First-principles data

BaRuAs (P4/nmm, #129) was studied in HSEsol, where its frequency of the lowest Γ-point optical mode (negative values denote imaginary frequencies) equals 65.55 cm⁻¹.
LaRhAs (I4₁md, #109) (-2.25% biaxial strain in the (001) plane, other dimensions held) was studied in PBEsol, where its frequency of the lowest Γ-point optical mode (negative values denote imaginary frequencies) equals 72.64 cm⁻¹.
α-AgGaO₂ (+4.5% shear strain between [11-20] and [0001]) was studied in HSE06, where its frequency of the lowest Γ-point optical mode (negative values denote imaginary frequencies) equals 79.68 cm⁻¹.
Mg₂La₂Pd (I4/mmm, #139) (+3% biaxial strain in the (001) plane, other dimensions held) was studied in PET-MAD-S 1.6 (machine-learned potential), where its frequency of the lowest Γ-point optical mode (negative values denote imaginary frequencies) equals 27.83 cm⁻¹.
ScGaAl₂N₄ (Cmmm, #65) (+0.75% uniaxial strain along [100]) was studied in r2SCAN, where its frequency of the lowest Γ-point optical mode (negative values denote imaginary frequencies) equals 176.3 cm⁻¹.
Within PBEsol, Y₂Ge (R3̄m, #166) is found to have a frequency of the lowest Γ-point optical mode (negative values denote imaginary frequencies) of 133.6 cm⁻¹.
Within r2SCAN+D3(BJ), CuC2N3 (Cmcm) (+2% biaxial strain in the (010) plane, other dimensions held) is found to have a frequency of the lowest Γ-point optical mode (negative values denote imaginary frequencies) of 13.05 cm⁻¹.
KSbTe₂ (R3m, #160) was studied in PBEsol, where its frequency of the lowest Γ-point optical mode (negative values denote imaginary frequencies) equals 75.97 cm⁻¹.
YNi₄Ga (Cmmm, #65) was studied in PBEsol, where its frequency of the lowest Γ-point optical mode (negative values denote imaginary frequencies) equals 110.1 cm⁻¹.
In₅NP₂As₂ (R3m, #160) was studied in PBEsol, where its frequency of the lowest Γ-point optical mode (negative values denote imaginary frequencies) equals 31.07 cm⁻¹.
Within PBEsol, InGaAl₂N₄ (R3̄m, #166) (-3% uniaxial strain along [0001]) is found to have a frequency of the lowest Γ-point optical mode (negative values denote imaginary frequencies) of 114.4 cm⁻¹, an average lattice thermal conductivity at 300 K of 12.08 W/(m·K), an in-plane (⊥ c) lattice thermal conductivity at 300 K of 13.01 W/(m·K), a c-axis phonon thermal conductivity κ_ph at T = 300 K of 10.22 W/(m·K) and a mean phonon thermal conductivity κ_ph at 300 K, excluding phonon-isotope scattering of 12.13 W/(m·K).
Rb₂Na₂HgAs₂ (R3̄m, #166) was studied in PET-MAD-S 1.6 (machine-learned potential), where its frequency of the lowest Γ-point optical mode (negative values denote imaginary frequencies) equals 25.26 cm⁻¹.
PtZn₂Cu (Cmmm, #65) was studied in PBEsol, where its frequency of the lowest Γ-point optical mode (negative values denote imaginary frequencies) equals 81.81 cm⁻¹, its electron-phonon coupling constant λ equals 0.297 and its electronic mean free path ℓ at 300 K equals 15.82 nm.
CsK₂F₃ (P3̄m1, #164) was studied in r2SCAN, where its frequency of the lowest Γ-point optical mode (negative values denote imaginary frequencies) equals 60.88 cm⁻¹, its mean electronic dielectric constant ε_∞ equals 2.091, its isotropically averaged refractive index n(λ → ∞) equals 1.446 and its extraordinary minus ordinary refractive index equals -0.014.
B4P2AsSb (P3m1) was studied in WC, where its frequency of the lowest Γ-point optical mode (negative values denote imaginary frequencies) equals 89.22 cm⁻¹.
Nb₅Ag (P4/mmm, #123) was studied in r2SCAN, where its frequency of the lowest Γ-point optical mode (negative values denote imaginary frequencies) equals 64.81 cm⁻¹.
Within PET-OMat-S (machine-learned potential), MgZrCo (Cmcm, #63) (at 3 GPa) is found to have a frequency of the lowest Γ-point optical mode (negative values denote imaginary frequencies) of 95.27 cm⁻¹.
PbB₂SnO₆ (R3̄, #148) was studied in r2SCAN, where its frequency of the lowest Γ-point optical mode (negative values denote imaginary frequencies) equals 83.09 cm⁻¹, its mean electronic dielectric constant ε_∞ equals 3.697, its isotropically averaged refractive index n(λ → ∞) equals 1.923 and its extraordinary minus ordinary refractive index equals -0.087.
Within GFN1-xTB (tight binding), Ti6SeO5 (P-62m) (+1% biaxial strain in the (10-10) plane) is found to have a frequency of the lowest Γ-point optical mode (negative values denote imaginary frequencies) of -123.9 cm⁻¹.
Within PBEsol, GaNbO₄ (F4̄3m, #216) is found to have a frequency of the lowest Γ-point optical mode (negative values denote imaginary frequencies) of 24.24 cm⁻¹, a mean electronic dielectric constant ε_∞ of 2.443, an isotropically averaged refractive index n(λ → ∞) of 1.563 and an extraordinary minus ordinary refractive index of 0.000.
Al₃B₂P₃As₂ (R3m, #160) (-1.5% biaxial strain in the (0001) plane) was studied in HSEsol, where its frequency of the lowest Γ-point optical mode (negative values denote imaginary frequencies) equals 64.98 cm⁻¹.
Within r2SCAN, CuSi₂P₃ (Imm2, #44) (at 9 GPa) is found to have a frequency of the lowest Γ-point optical mode (negative values denote imaginary frequencies) of 82.28 cm⁻¹, an average lattice thermal conductivity at 300 K of 35.76 W/(m·K) and a mean phonon thermal conductivity κ_ph at 300 K, excluding phonon-isotope scattering of 36.42 W/(m·K).
Within rev-vdW-DF2, SnO (Pmn2₁, #31) (+3.6% shear strain between [100] and [001]) (remark: doubtful: it relaxed to a cell whose proportions differ from the given one's by over 8%) is found to have a frequency of the lowest Γ-point optical mode (negative values denote imaginary frequencies) of 87.21 cm⁻¹.
SrCuGe (P6₃/mmc, #194) (+1.6% biaxial strain in the (11-20) plane) was studied in BEEF-vdW, where its frequency of the lowest Γ-point optical mode (negative values denote imaginary frequencies) equals 61.98 cm⁻¹.
Li₂O (P4₂/mnm, #136) (-3.6% biaxial strain in the (110) plane) was studied in r2SCAN, where its frequency of the lowest Γ-point optical mode (negative values denote imaginary frequencies) equals 116.8 cm⁻¹, its mean electronic dielectric constant ε_∞ equals 2.813 and its isotropically averaged refractive index n(λ → ∞) equals 1.677. Experiment gives unstrained Li2O (Fm-3m) an electronic permittivity of 2.68 (infrared reflectivity) and a refractive index of 1.644 (at 589 nm, handbook value).
Y2SH4 (R-3m) was studied in vdW-DF-cx, where its frequency of the lowest Γ-point optical mode (negative values denote imaginary frequencies) equals 117.2 cm⁻¹.
CaMgSn₂O₆ (Imm2, #44) was studied in r2SCAN, where its frequency of the lowest Γ-point optical mode (negative values denote imaginary frequencies) equals 78.74 cm⁻¹, its mean electronic dielectric constant ε_∞ equals 3.862 and its isotropically averaged refractive index n(λ → ∞) equals 1.965.
Within HSE06, Ag2CO3 (P21/m) (+2.25% shear strain between [001] and [010]) is found to have a frequency of the lowest Γ-point optical mode (negative values denote imaginary frequencies) of 18.49 cm⁻¹.
Within PBEsol, Mg₂ZnO₃ (P6̄m2, #187) (+1% biaxial strain in the (0001) plane) is found to have a frequency of the lowest Γ-point optical mode (negative values denote imaginary frequencies) of 105.1 cm⁻¹, an average lattice thermal conductivity at 300 K of 24.33 W/(m·K), an in-plane (⊥ c) lattice thermal conductivity at 300 K of 22.36 W/(m·K), a c-axis phonon thermal conductivity κ_ph at T = 300 K of 28.26 W/(m·K) and a mean phonon thermal conductivity κ_ph at 300 K, excluding phonon-isotope scattering of 25.03 W/(m·K).
LaBi₂O₄Br (P4/mmm, #123) (+1.6% uniaxial strain along [100]) was studied in r2SCAN, where its frequency of the lowest Γ-point optical mode (negative values denote imaginary frequencies) equals 49.14 cm⁻¹, its mean electronic dielectric constant ε_∞ equals 5.479 and its isotropically averaged refractive index n(λ → ∞) equals 2.341.
Within PBEsol, B33 NiTi (-1% biaxial strain in the (001) plane) is found to have a frequency of the lowest Γ-point optical mode (negative values denote imaginary frequencies) of 157.2 cm⁻¹.
Ta₂W₃V₄ (P3̄m1, #164) was studied in MACE-MPA-0 (machine-learned potential), where its frequency of the lowest Γ-point optical mode (negative values denote imaginary frequencies) equals 96.82 cm⁻¹.